Simulation summary

1. ZnBi (space group Pbca): PET-OMat-S (machine-learned potential) mean atomic volume 28.3 A^3/atom; vs experiment: ZnBi (P63mc): volume = 33.44 Å³/atom (diffraction)
2. InGa2N3 (space group P3m1): PBE0 calculated largest gap near EF 2.459 eV, calculated energy gap between occupied and unoccupied states 2.459 eV
3. WMoGe2Si2 (space group P4mm), (110) surface, 7.0 Å film: PBEsol density of states within about 0.2 eV of the Fermi energy 0.714 states/eV per atom
4. CSi5 (space group C2/m): PBE transverse elastic wave velocity in the polycrystal 5.382 km s⁻¹, θD from the mean sound velocity 696.6 K